Computed values

formula  symmetry  system  experiment  theory  remark  result
Ti₄InC₂P  P6̄m2, no. 187  Sc_Ti defect (site 2 of 2), 1 out of 16  -  vdW-DF3-opt1  -  density of states within about 0.4 eV of the Fermi energy 0.518 states/eV per atom
vanadium(IV) telluride  P3̄m1, no. 164  -  -  DFT-LDA  -  density of states within about 0.4 eV of the Fermi energy 0.807 states/eV per atom; spin polarization near the Fermi level 8.03 %; highest spin moment of any atom 0.503 μ_B
β-tellurium(VI) oxide(101̄0)  -  d_slab = 5.7 Å  -  r²SCAN+D4  -  conduction band minimum below the vacuum level 7.49 eV
IrPd₃In₄  P4/mmm, no. 123  neutral V_In defect (next to 6 In and 8 Pd), 32 atoms/cell  -  HSE06 hybrid DFT  -  density of states within about 0.4 eV of the Fermi energy 0.280 states/eV per atom
strontium monofluorophosphate  P2₁/c, no. 14  neutral V_Sr defect, 24 atoms/cell  -  r2SCAN meta-GGA  -  total spin magnetic moment of the cell 2 μ_B; highest spin moment of any atom 0.389 μ_B
rutile magnesium difluoride(001)  P4₂/mnm, no. 136  d_slab = 13.8 Å  bulk MgF2 (P42/mnm): band gap 12.2 eV  HSE06 hybrid DFT  -  theoretical Eg (direct) 8.118 eV
chalcopyrite CuBS₂  -  Ti_Cu defect, 10% Ti substitution  -  DFT-LDA  -  total spin magnetic moment of the cell 2.926 μ_B; highest spin moment of any atom 1.730 μ_B
Ga₃AlNAs₃  Pmm2, no. 25  neutral V_As defect (site 2 of 3), 32 atoms/cell  -  r2SCAN meta-GGA  -  mean radial displacement of the defect's first coordination shell (positive outward) -0.157 angstrom; maximum host-atom displacement Δr_max 0.442 angstrom
stannite-type copper zinc tin selenide  -  Ca_Sn defect, 1 out of 4  -  MS-B86bl  doubtful: it includes the strain energy of another functional's geometry  ΔE_sub -1.61 eV
CuAl2-type AgIn₂  -  W_In defect, 1 out of 16  -  r2SCAN meta-GGA  -  a-axis lattice constant 6.882 angstrom; cell parameter along the c axis 5.613 angstrom; ⟨d⟩ from the doped site to its 15 NNs 3.289 angstrom; relative change in volume per atom -1.626 %
technetium(III) bromide  Pmmn, no. 59  neutral V_Br defect (site 3 of 4), 32 atoms/cell  -  HSE06 hybrid DFT  doubtful: the run may have ended in a false, metastable or unconverged electronic or spin state  density of states within about 0.4 eV of the Fermi energy 0.545 states/eV per atom
MnPdGa₂(110)  P4/mmm, no. 123  d_slab = 3.9 Å  -  DFT (PBEsol)  -  theoretical band gap Eg 0.00 eV
Ca3MnGa3Ge2  P-62m  (10-10) surface, 12.0 Å film  -  HSE06 hybrid DFT  -  vacuum work function 2.91 eV
CeTeCl  -  (001) thin film, thickness of about 8 Å, with substitution of the outermost Te by O  -  DFT (PBEsol)  -  average nearest-neighbour interatomic distance 2.960 angstrom; thickness d from the bottommost to the topmost atom 4.563 angstrom; nearest-neighbour distance from a substitution site to the rest of the slab 3.148 angstrom
Ta2W  -  (001) film, about 10 Å thick  -  DFT (PBEsol)  -  a-axis lattice constant 3.222 angstrom; average nearest-neighbour interatomic distance 2.718 angstrom; thickness d from the bottommost to the topmost atom 7.838 angstrom
Pt₃AuZn₂(110)  P4/mmm, no. 123  d_slab = 8.0 Å  -  PET-MAD-S 1.6 (machine-learned potential)  -  γ_surf 1.62 J/m^2
Ti₆Ir₇Al₁₆  Fm3̄m, no. 225  Zn_Al defect (13-fold site), 1 out of 16  -  r2SCAN meta-GGA  -  a-axis lattice constant 12.08 angstrom; ⟨d⟩ from the doped site to its 13 NNs 2.847 angstrom; relative change in volume per atom -0.040 %
CaPd2GaGe  P4/nmm  (100) surface, 6.2 Å film  -  DFT (PBEsol)  -  γ_surf 1.14 J/m^2
CuInSn(101)  P4₂/mmc, no. 131  d_slab = 10.9 Å  -  DFT (PBEsol)  -  γ_surf 0.68 J/m^2
Zn5CdS5Se  P2  -  -  PET-OMAD-S (machine-learned potential)  -  E_form -0.76 eV per atom
CrFeNi₁₄  P4/mmm, no. 123  Pd_Ni defect (site 1 of 5), 1 out of 28  -  r²SCAN+rVV10  -  density of states within about 0.4 eV of the Fermi energy 1.074 states/eV per atom; spin polarization near the Fermi level -43.08 %; total spin magnetic moment of the cell 30.67 μ_B; highest spin moment of any atom 3.190 μ_B
ordered Sr₃Si₀.₅Ge₀.₅O  Pmn2₁, no. 31  -  -  DFT (PBEsol)  doubtful: the gap is so narrow that the bands may be inverted  hole effective mass (harmonic mean over directions) 0.141 mₑ
orthorhombic AISe(100)  -  d_slab = 14.6 Å  bulk AgInSe2 (chalcopyrite, I-42d): band gap 1.22 eV (300 K, optical absorption)  HSE06 hybrid DFT  -  theoretical band gap Eg 1.48 eV
PbSnS₂(010)  C2/m, no. 12  d_slab = 10.3 Å  -  r2SCAN meta-GGA  -  average nearest-neighbour interatomic distance 2.673 angstrom; separation of the film's two opposite outermost atomic planes 8.288 angstrom; shortest interatomic distance 2.471 angstrom